Simulation summary

formula  space group  case  experiment  theory  computed band gap Eg [eV]
Sn2Ge2SeTe3  Cm  +1.5% uniaxial strain along [001], other dimensions held  -  GGA-PBE  0.2
zinc-blende CdTe  F-43m  -  band gap 1.4 eV (zincblende)  AM05  0.7
Zr2PbBaO6  Pmm2  uniaxial strain ε = -0.5% along [010]  -  GGA-PBEsol  3.4
GaInN2  P3m1  -  In0.5Ga0.5N (alloy, wurtzite, P63mc): band gap 1.75 eV (film, 295 K, optical absorption)  r2SCAN meta-GGA  0.5
Si3N4  P63/m  15 GPa, relaxed from the P63 structure  Si3N4 (amorphous) at ambient pressure: band gap 5.0 eV (298 K)  GFN1-xTB (tight binding)  5.3
cubic perovskite SnPbO3  -  -  SnPbO3 (Fd-3m): band gap 2.8 eV (powder, UV-vis diffuse reflectance)  DFT-LDA  0.9
VBiCa2O6  I4/m  -  -  r2SCAN meta-GGA  0.8
tetragonal perovskite TiPbO3  -  +2% (110) biaxial strain  -  r2SCAN0  3.9
B2SbAs  R3m  -  -  GGA-PBEsol  0.6
Sc3Al2N5  R-3m  +2.4% biaxial strain in the (0001) plane  -  vdW-DF-cx  0.4
In2ClBr  R-3m  -  -  HSE06@PBE  1.5
alpha-AlLiO2  -  -1.5% axial strain along [0001] at fixed cross-section  -  HSE06@PBE  8.1
K2ClBr  C2/m  +4.5% [100]/[010] shear strain  -  HSE06 hybrid DFT  5.8
Pb5STe4  I4/mmm  uniaxial strain ε = +3% along [100]  -  GGA-PBE  0.3
V2CrTa3C6  C2/m  -  -  GGA-PBE  0.0
Ni4Ti3  R-3  +1.12% [11-20]/[1-100] shear strain  -  r2SCAN meta-GGA  0.0